Computed values

DFT-PBEsol predicts that CuZnGa2In2O8 in Pm, #6 (+2% uniaxial strain along [010]) has a density of electronic states g(E) within roughly 0.4 eV on either side of the Fermi level of 0.154 states/eV per atom, a spin polarization near the Fermi level of -81.44 %, a maximum site-projected spin moment of 0.609 Bohr magnetons, a ΔE vs. the undeformed cell of 1.262 meV per atom and a uniaxial stress (+ tensile, − compressive) of 2.013 GPa.
DFT-r2SCAN gives Pd2Co3Ge3 in P3m1, #156 (remark: doubtful: it includes the strain energy of another functional's geometry) a formation energy of 0.08 eV per atom.
AM05 gives BiSn3 in I-42d, #122 a formation energy of 0.02 eV per atom.
r2SCAN+SOC gives AgAlS2 (silver aluminum sulfide) in Pna21, #33 (-1.5% uniaxial strain along [001]) an average volume per atom of 21.2 A^3/atom. As measured, unstrained AgAlS2 (P3m1) has a volume of 18.14 Å³/atom (diffraction).
PET-OMat-S (machine-learned potential) gives InZrSc2 in P4/mmm, #123 a compression modulus of 67 GPa.
DFT-HSE06 predicts that WCuS4 in P2/c, #13 (at 4 GPa) has a density of electronic states g(E) within roughly 0.4 eV on either side of the Fermi level of 0.375 states/eV per atom.
HSE06+D3 gives N in Immm (at 4.5 GPa) a lattice constant a of 3.229 Å, a unit cell dimension b of 4.214 Å, a lattice parameter c of 4.295 Å, a ρ of 1.592 g/cm³, a mean nearest-neighbor separation of 1.101 Å and a minimum first-shell distance around N of 1.101 Å. As measured, N2 (solid) at ambient pressure has a density of 1026 kg/m³, or 1.026 g/cm³ (21 K).
vdW-DF2 gives VTaHf2S8 in P3m1, #156 a density of electronic states g(E) within roughly 0.4 eV on either side of the Fermi level of 0.412 states/eV per atom, a spin polarization near the Fermi level of 52.08 % and a maximum site-projected spin moment of 1.224 Bohr magnetons.
DFT-r2SCAN gives Ni3Fe in I4/mmm, #139 (on the lattice of FePd3) a density of electronic states g(E) within roughly 0.2 eV on either side of the Fermi level of 0.946 states/eV per atom, an average v_F of 2.709 10⁵ m/s, a spin polarization near the Fermi level of -67.18 %, a maximum site-projected spin moment of 3.435 Bohr magnetons and an orbital moment m_orb of the most strongly magnetic element of 0.067 Bohr magnetons. When unstrained Ni3Fe (phase not stated) is measured, the ordered moment is 2.91 μB (for Fe).
SevenNet-l3i5 (machine-learned potential) predicts that Ag3Ir3Ru2 in Pmm2, #25 has a compression modulus of 167 GPa.
MACE-MPA-0 (machine-learned potential) predicts that Cd3HgSe2Te2 in R3m, #160 has a wavenumber of the lowest-lying optical phonon at the Brillouin zone centre (negative if imaginary) of 21.82 cm⁻¹.
DFT-r2SCAN gives orthorhombic lanthanum lutetium oxide (-2.4% biaxial strain in the (100) plane) a lattice constant a of 6.141 Å, a unit cell dimension b of 8.186 Å, a lattice parameter c of 5.686 Å, a ρ of 8.410 g/cm³, a mean nearest-neighbor separation of 2.220 Å and a minimum first-shell distance around O of 2.188 Å.